Within DFT (PBE), Sr2Ca4SnGeO2 (space group Cmmm, orthorhombic) (remark: doubtful: it includes the strain energy of another functional's geometry) is found to have a ΔE_f of -1.50 eV atom⁻¹.
In5P3As2 (space group I-4m2) was studied in SevenNet-0 (machine-learned potential), where its ΔE_f equals -0.22 eV atom⁻¹.
MgZnH4Se2O10 (space group P-1) was studied in DFT (PBE), where its ΔE_f equals -1.15 eV atom⁻¹.
lanthanum arsenate (LaAsO4) (space group I4_1/amd, tetragonal) was studied in DFT (r2SCAN) (remark: doubtful: it includes the strain energy of another functional's geometry), where its ΔE_f equals -2.63 eV atom⁻¹. Measurements on LaAsO4 (P21/c) find a formation enthalpy of -1556.9 kJ/mol (298 K).
Within DFT-LDA, ordered Ga2Se1.5Te1.5 (space group Cm, monoclinic) (remark: doubtful: it includes the strain energy of another functional's geometry) is found to have a ΔE_f of -0.23 eV atom⁻¹.
Within DFT-LDA, wurtzite gallium antimonide (remark: doubtful: it includes the strain energy of another functional's geometry) is found to have a ΔE_f of -0.11 eV atom⁻¹. As measured, GaSb (F-43m) has a formation enthalpy of -41.8 kJ/mol (298 K).
Within DFT (PBE), CsLiS (space group P6_3/mmc, hexagonal) (remark: doubtful: it includes the strain energy of another functional's geometry) is found to have a ΔE_f of -1.13 eV atom⁻¹.
Cs5RbCl6 (space group P-3m1, trigonal) was studied in MACE-MPA-0 (machine-learned potential), where its ΔE_f equals -2.06 eV atom⁻¹.
A 2D sheet of ordered GeS0.5Se0.5 (space group Pmc2_1, orthorhombic) (1-layer) was studied in SCAN (remark: doubtful: it includes the strain energy of another functional's geometry), where its ΔE_f equals -0.15 eV atom⁻¹.
Within DFT-LDA, α-titanium nitride iodide is found to have a ΔE_f of -1.63 eV atom⁻¹.
Ga4AsP3 (space group P-43m) was studied in PBEsol+D3, where its ΔE_f equals -0.38 eV atom⁻¹.
Within DFT (PBE), FePtNi2 (space group Pmmm) is found to have a ΔE_f of -0.10 eV atom⁻¹.
Within r2SCAN+D3(BJ), a 2D sheet of InGaSSe (space group R3m, rhombohedral) (1-layer) is found to have a ΔE_f of -0.65 eV atom⁻¹.
Within DFT (PBE), Be3La2P4 (space group P-6m2, hexagonal) is found to have a ΔE_f of -0.68 eV atom⁻¹.
Rb3KSe2Br12 (space group P-4m2) was studied in DFT (PBE), where its ΔE_f equals -1.01 eV atom⁻¹.
Fe2Co3NiO8 (space group R-3m, rhombohedral) was studied in DFT (PBEsol) (remark: doubtful), where its ΔE_f equals -1.09 eV atom⁻¹.
TaS2 (space group R-3m) was studied in PBE+D3(BJ), where its ΔE_f equals -1.15 eV atom⁻¹. Experimentally, TaS2 (phase not stated) has a formation enthalpy of -84.6 kcal/mol (298 K).
Co2FeAl (space group P4/mmm) was studied in MACE-MPA-0 (machine-learned potential), where its ΔE_f equals -0.31 eV atom⁻¹. In experiments on Co2FeAl (alloy, Pm-3m), the formation enthalpy is -90 kJ/mol, or -0.2332 eV/atom (298 K, high-temperature direct synthesis calorimetry).
Within DFT (r2SCAN), ordered HgTe0.75Se0.25 (space group P-43m, cubic) is found to have a ΔE_f of -0.20 eV atom⁻¹.
Ti2NbN3 (space group C2/m, monoclinic) was studied in SevenNet-0 (machine-learned potential), where its ΔE_f equals -1.51 eV atom⁻¹.
Within PBE+D3(BJ), Al4B4P5N3 (space group Imm2, orthorhombic) is found to have a ΔE_f of -0.28 eV atom⁻¹.
Within SevenNet-l3i5 (machine-learned potential), Cd2Mg5Zn3Te10 (space group Pm, monoclinic) is found to have a ΔE_f of -0.67 eV atom⁻¹.
ordered Ta0.5Nb0.5C (space group R-3m, rhombohedral) was studied in WC (remark: doubtful: it includes the strain energy of another functional's geometry), where its ΔE_f equals -0.71 eV atom⁻¹.
Within DFT (PBE), PtNiGe2 (space group Pmc2_1, orthorhombic) (remark: doubtful: it includes the strain energy of another functional's geometry) is found to have a ΔE_f of -0.38 eV atom⁻¹.